First-principles data

Zn6S2TeSe3 in P1 by LDA (remark: doubtful: it includes the strain energy of another functional's geometry) → energy of formation -0.70 eV/atom
Ni₃AuSn₂ in No. 191 by HSE06 (remark: doubtful: it includes the strain energy of another functional's geometry) → energy of formation -0.10 eV/atom
Nb₃CuAu₂Zn₆ in No. 65, ε_[010] = -2.4%, uniaxial by r2SCAN (remark: doubtful) → energy relative to the unstrained cell 2.039 meV/atom
delafossite silver gallium oxide in No. 166, ε_[0001] = -1%, uniaxial by LDA → theoretical smallest direct gap 2.143 eV; vs expt.: unstrained AgGaO2 (Pna21): band gap = 2.19 eV (powder)
L12 CrPd₃ in No. 221, ε_[001] = -0.5%, uniaxial by r2SCAN+rVV10 → density of states within about 0.4 eV of the Fermi level 1.091 states/eV per atom, largest spin moment on one atom 3.533 μB, energy relative to the unstrained cell 0.110 meV/atom, uniaxial stress, positive in tension -0.510 GPa
Ba₄P₂O in No. 64, +0.5% equibiaxial strain in (001) by r2SCAN → longest distance from O to its first shell of neighbours 2.986 Å, strain normal to the (001) plane -0.546 %
Ni₄PdPt₃ in No. 139 by r2SCAN (remark: without LO-TO splitting) → top optical phonon 259 cm-1
ZnScIrPt in No. 216 by PBEsol → phonon-limited resistivity at 300 K 11.7 μΩ cm
HfZrMoCu in F-43m, on the lattice of HfZrMoIr by HSE06 → theoretical band gap 0.00 eV
BiSbSSe2 in P3m1 by PBE0 → theoretical smallest direct gap 1.180 eV
Ta₂Ru₃Al in No. 65 by optB88-vdW → density of states within about 0.2 eV of the Fermi level 0.678 states/eV per atom
Hf₃Ru₂Pt in No. 123 by r2SCAN+rVV10 → volume 17.1 Å³/atom
Sr2NiCuAs2 in P-6m2 by HISS → theoretical band gap 0.00 eV
Cd₃Zn₄Se₇ in No. 160 by DD-r2SCANH → theoretical smallest direct gap 1.894 eV
TiZnSi in No. 63 by HSE06 → theoretical band gap 0.00 eV
CaRhAl₄Si₂ in No. 123 by r2SCAN → elastic constant C33 182.6 GPa, elastic constant C44 65.58 GPa, Poisson's ratio (Hill average) 0.245, longitudinal speed of sound in a polycrystal 7.075 km/s, transverse speed of sound in a polycrystal 4.113 km/s, elastic Debye temperature 520.7 K
MnGa in No. 63 by HSE06 → volume 16.0 Å³/atom
KH₂I in No. 59 by r2SCAN → mean electron mass 0.49 m_e
Ba₃Sc₂S₆ in No. 139 by PBEsol → elastic constant C13 28.74 GPa, elastic constant C33 88.96 GPa, elastic constant C44 17.76 GPa, Poisson's ratio (Hill average) 0.299, longitudinal speed of sound in a polycrystal 4.694 km/s, transverse speed of sound in a polycrystal 2.515 km/s
B20 ruthenium monosilicide, ε_[110] = -1%, uniaxial by PBEsol → volume 12.8 Å³/atom
MnNi₅ in No. 187 by PBEsol (remark: without LO-TO splitting) → top optical phonon 318 cm-1
CuNi₂InSb in No. 156 by PET-OMat-S (machine-learned potential) → elastic constant C44 44.34 GPa, Poisson's ratio (Hill average) 0.322, longitudinal speed of sound in a polycrystal 4.480 km/s, transverse speed of sound in a polycrystal 2.296 km/s, elastic Debye temperature 302.4 K
Hf₅Cr in No. 123 by AM05 → density of states within about 0.2 eV of the Fermi level 1.386 states/eV per atom, spin polarisation near the Fermi level -24.98 %, largest spin moment on one atom 1.967 μB
BaLa₂S₄ in No. 227 by HSE06 → theoretical band gap 3.39 eV
Cd₃Hg₂STe₄ in No. 44 by PBEsol → energy of formation -0.32 eV/atom
SrPdSb in P-6m2, +2% uniaxial strain along [1-100] by r2SCAN → lattice constant a 4.621 Å, lattice constant c 4.493 Å, density 6.412 g/cm³, mean distance to the nearest neighbour 2.908 Å, shortest distance from Sb to its first shell of neighbours 2.643 Å, longest distance from Sb to its first shell of neighbours 2.658 Å
GaAlBNAs₂ in No. 8 by HSE12 → theoretical band gap 0.00 eV
CaZrO3 in R-3 by r2SCAN → static permittivity 14.2; vs expt.: CaZrO3 (perovskite, Pnma): static permittivity = 28 (ceramic, approximate)
AlNbO₄ (aluminum niobate) in No. 13 by LDA → mean electron mass 1.30 m_e
BaMn₂Sn₂ in No. 139, +0.75% shear, axes [100] and [001] by HISS → density of states within about 0.2 eV of the Fermi level 0.109 states/eV per atom, largest spin moment on one atom 4.649 μB, energy relative to the unstrained cell 0.188 meV/atom, shear stress 0.293 GPa
Ca₂Ga₃Zn in No. 8 by r2SCAN+D3(BJ) → density of states within about 0.2 eV of the Fermi level 0.297 states/eV per atom
Hf2MoSiC4 in P3m1, +1.5% uniaxial strain along [1-100] by HSE06 → density of states within about 0.2 eV of the Fermi level 0.199 states/eV per atom, energy relative to the unstrained cell 1.538 meV/atom, uniaxial stress, positive in tension 2.628 GPa